Crystal	Space group	System	Theory	Remark	Result	lab value
Hf₆Al₂CN	C2/m	(110) slab, film thickness 6.3 Å	revPBE	-	mean density of states in a window of roughly ±0.2 eV centred on EF 0.886 states/eV per atom	-
ordered TiVGe₀.₅Si₃.₅	C2	Cu_{Si} (next to 5 Si, 3 Ti and 2 V), Cu doping level: 14.3%	LDA	-	mean density of states in a window of roughly ±0.4 eV centred on EF 0.535 states/eV per atom	-
Si₃C	R3m	(112̄0) slab, film thickness 6.6 Å	PBE	-	mean density of states in a window of roughly ±0.2 eV centred on EF 0.322 states/eV per atom	-
Pb2SSe	R-3m	-	PET-OMAD-S (machine-learned potential)	-	atomic volume 27.1 Å³ per atom	-
cubic perovskite potassium trifluoromanganate	Pm3̄m	Cs_{K}, 1/8 substitution	PBEsol+U	-	cell spin magnetic moment 0.000 μ_B; maximum atom-resolved spin moment 4.663 μ_B	-
hexagonal gallium mononitride	-	(101̄0) slab, film thickness 5.5 Å	PBE	doubtful: it includes the strain energy of another functional's geometry	surface energy γ 1.71 J/m^2	-
BeSiP₂	R3m	(112̄0) slab, film thickness 5.4 Å	PBEsol	-	surface energy γ 1.11 J/m^2	-
Cd₃Zn₃S₅Se	P3m1	-	PBEsol	-	a 3.977 angstrom; c-axis lattice parameter 19.69 angstrom	-
WMo₂	I4/mmm	(001) slab, film thickness 9.4 Å	PBEsol	-	mean distance to the closest neighbouring atom 2.639 angstrom; distance between the top and bottom atomic planes of the slab 7.554 angstrom; minimum atomic pair distance r_min 2.617 angstrom	-
Ga2SbP	P-4m2	-	PBEsol+D3	-	atomic volume 23.9 Å³ per atom	-
LaB₆ (lanthanum hexaboride)	Pm3̄m	Laᵢ⁰, 28-atom simulation cell	r2SCAN	-	mean density of states in a window of roughly ±0.4 eV centred on EF 0.209 states/eV per atom	-
Ba₂LaSbO₆	R3̄	Mg_{La}, 1/4 substitution	HSEsol	doubtful	cell spin magnetic moment 0.999 μ_B	-
Sb₂Se₂Te	R3m	2D sheet, number of layers: 3	MACE-MPA-0+D3(BJ) (machine-learned potential)	-	cleavage energy 0.44 J/m^2	-
ordered Hf₀.₅Zr₀.₅Se₁.₅S₁.₅	Pm	-	PBE+D3(BJ)	-	calculated maximum gap around the Fermi energy 0.291 eV; calculated HOMO-LUMO gap 0.291 eV	-
anatase-type ZrO2	I41/amd	-	HSE06@PBE	-	calculated lowest direct bandgap 6.129 eV	ZrO2 (monoclinic, P21/c): smallest direct gap = 5.3 eV (electron energy loss spectroscopy)
Ir₂Pd	I4/mmm	In_{Ir}, doped at 1 in 18, biaxially strained by -0.8% in the (001) plane	PBEsol	-	a 2.699 angstrom; c-axis lattice parameter 11.75 angstrom; mean distance between the dopant and its 12 nearest neighbours 2.733 angstrom; relative change in mean atomic volume 0.877 %	-